[DFT (r2SCAN)] Be3MgO4 (beryllium magnesium oxide) in I-42m, tetragonal, -0.5% biaxial strain in the (100) plane: E_strain = 0.365 meV/atom, mean in-plane stress σ∥ (positive = tensile) = -1.468 GPa
[CHGNet 0.3.0 (machine-learned potential)] MnN (manganese nitride) in P6_3mc, hexagonal, +1% biaxial strain in the (0001) plane: V/N = 9.9 Å³/atom
[r2SCAN+rVV10] AuTe2I in Pmma, orthorhombic, +4.5% shear strain between [010] and [100] (remark: doubtful): DOS near EF (about ±0.2 eV) = 0.103 states/eV per atom
[MACE-MPA-0 (machine-learned potential)] ordered AlP0.75As0.25 in Cm, monoclinic: bulk modulus B = 95 GPa
[PET-OMat-S+D3(BJ) (machine-learned potential)] CuGaSSe in Cc, monoclinic, at 2 GPa: V/N = 19.5 Å³/atom
[PBEsol+D3] Cd3H4O5 in P-3m1, trigonal: bulk modulus B = 80 GPa
[HSE06@PBE] GeF2 in Pnma, +3% uniaxial strain along [010], other dimensions held: calculated energy gap = 5.29 eV
[PET-OMAD-S (machine-learned potential)] A7 Sb (remark: without LO-TO splitting): highest phonon wavenumber at q = 0 (without LO–TO splitting) = 135 cm-1 [measured: highest zone-centre phonon 149.8 cm⁻¹ (A7 (Sb-I), 300 K, Raman spectroscopy)]
[r2SCAN+rVV10] TiMo3Al2C2 (titanium molybdenum aluminum carbide) in P3m1, trigonal, +2% uniaxial strain along [0001] (remark: doubtful: the k-mesh, or the interpolation on it, may be too coarse): DOS near EF (about ±0.2 eV) = 0.374 states/eV per atom
[DFT (PBEsol)] MoSeO4 in P2/m, monoclinic, at 7.5 GPa (remark: doubtful): maximum site-projected spin moment = 0.951 μB
[PET-OMat-S (machine-learned potential)] IrCo2NiSi8 (iridium cobalt nickel silicide) in R3m, rhombohedral: lowest zone-center optical phonon frequency (negative if imaginary) = 62.91 cm-1
[DFT (PBEsol)] chalcopyrite LiGaTe2 in I-42d, tetragonal: reciprocal of the direction-averaged inverse hole effective mass = 0.323 m0, Voigt–Reuss–Hill shear modulus = 12.58 GPa, E_Hill = 33.03 GPa, elastic stiffness c11 = 40.78 GPa, elastic stiffness c12 = 19.91 GPa